Within HSE, AgO₄S (space group P-1, triclinic) (remark: doubtful) is found to have a theoretical electronic band gap of 1.0 eV.
ordered Sr₀.₅Ca₀.₅Si₂ (space group I-4m2, tetragonal) was studied in r²SCAN, where its volume per atom equals 22 Å³ per atom.
IrO₄Pd (space group Cmmm, orthorhombic) (+1.5% equibiaxial strain in (001)) was studied in HSE, where its net magnetic moment μ equals 0.2 μ_B/atom.
SrMg5P4 (space group P-3m1) was studied in GGA-PBEsol, where its min. optical phonon freq. at Γ (imag. as negative) equals 87.99 cm^-1, its average electronic part of the relative permittivity equals 8.667, its κl,avg (300 K) equals 2.756 W/m-K, its phonon thermal conductivity perpendicular to the c-axis at room temperature equals 2.740 W/m-K, its c-axis lattice thermal conductivity at room temperature equals 2.786 W/m-K and its direction-averaged lattice contribution to the thermal conductivity at room temperature with every element isotopically pure equals 2.777 W/m-K.
Within GGA-PBEsol, SrGaAlS4 (space group P4/nbm) is found to have a theoretical electronic band gap of 2.5 eV.
Within GGA-PBEsol, V2CPb (space group P63/mmc) is found to have a N(E) within ~0.2 eV of EF of 0.628 states/eV per atom, an arithmetic mean of the Voigt and Reuss shear moduli of 72.60 GPa, a polycrystalline Young's modulus (Hill) of 185.8 GPa, a C11 of 257.8 GPa, a C12 of 113.2 GPa and a C13 of 76.41 GPa.
Within r²SCAN, CuRhSi₂Ti (space group I-4m2, tetragonal) is found to have a ΔEf of -0.6 eV per atom.
MoPt₃ (space group P6₃/mmc, hexagonal) was studied in LDA, where its N(E) within ~0.4 eV of EF equals 0.828 states/eV per atom.
CoNi₃Ta₂ (space group R-3m, rhombohedral) was studied in r2SCAN+rVV10, where its ΔEf equals -0.2 eV per atom.
AlAu₂Mg (space group P6₃/mmc, hexagonal) was studied in HSE (remark: without LO-TO splitting), where its highest Γ-point phonon frequency equals 280 cm^-1.
Within r2SCAN+rVV10, ScN (space group P-6m2) is found to have a volume per atom of 12 Å³ per atom. When ScN (Fm-3m) is measured, the volume is 11.46 Å³/atom (diffraction).
Within r²SCAN, Cu₅Ge (space group R32, rhombohedral) (+2.4% (0001) biaxial strain, out-of-plane dimension fixed) is found to have a min. optical phonon freq. at Γ (imag. as negative) of 100.9 cm^-1.